Simulation summary

| Crystal | Space group | Theory | Volume per atom [Å^3/atom] | expt. |
|---|---|---|---|---|
| SrMgSn2Se4 | P2/m | r2SCAN+rVV10 | 26.6 | - |
| La2Pd4Sn3Bi | P-4m2 | r²SCAN | 23.4 | - |
| Hf2CuGe | P21/m | r²SCAN | 17.6 | - |
| HoNiGa | Pnma | r²SCAN | 17.4 | volume 17.76 Å³/atom (diffraction) |
| Zr3C2Sb | P63/mmc | r²SCAN | 16.3 | - |
| Gd2MgCoO6 | R-3 | r2SCAN+U | 10.8 | - |
| U2Np3O10 | P-1 | r2SCAN+U | 13.5 | - |
| V6Cr5Rh | Immm | r²SCAN | 12.8 | - |
| LaAlGe | P-6m2 | r²SCAN | 23.7 | LaAlGe (I41md): volume 23.23 Å³/atom (diffraction) |
| NbFe2B2 | I4/mmm | r²SCAN | 10.1 | - |
| Rb2CaNp3O12 | C2/m | r2SCAN+U | 18.9 | - |
| TiIr4Al3 | I4/mmm | r²SCAN | 13.9 | - |
| NaLi2VF6 | R3 | r2SCAN+U | 10.9 | - |
| Hf6MnAs2 | P-62m | r²SCAN | 19.0 | - |
| RhCu3 | Cmmm | r²SCAN | 12.2 | - |
| MgMnF6 | P-31c | r2SCAN+U | 11.3 | - |
| Ba11Ir4O24 | I41/a | r²SCAN | 16.1 | - |
| VMn6Ge | P4/mmm | r²SCAN | 14.4 | - |
| Ba5In2Sb | I4/mcm | r²SCAN | 43.6 | - |
| C14H15NO | P-1 | r2SCAN+rVV10 | 8.6 | - |
| Y2S3 | R-3c | r2SCAN+rVV10 | 25.2 | Y2S3 (P21/m): volume 23.57 Å³/atom (293 K, diffraction) |
| K2Au(HF2)F4 | P-1 | r²SCAN | 16.8 | - |
| C13H8CuF3N2Se | C2/m | r2SCAN+rVV10 | 11.1 | - |
| CaSbO2I | P21/m | r²SCAN | 22.2 | - |
| Mg4Rh | I4/m | r²SCAN | 18.9 | - |
| Cs2PbCrBr6 | I4/mmm | r2SCAN+U+rVV10 | 34.9 | - |
| Ca12Ag6Ga | Im-3 | r²SCAN | 30.2 | - |
| BaAu2Al3 | C2/m | r²SCAN | 22.3 | - |
| K2TlCdF5 | Immm | r²SCAN | 18.7 | - |
| Ca5NpN5 | C2/m | r²SCAN | 16.1 | - |
| ScZr2Ga | P4/mmm | r²SCAN | 20.5 | - |
| V4SnC2Sb | P-6m2 | r²SCAN | 13.6 | - |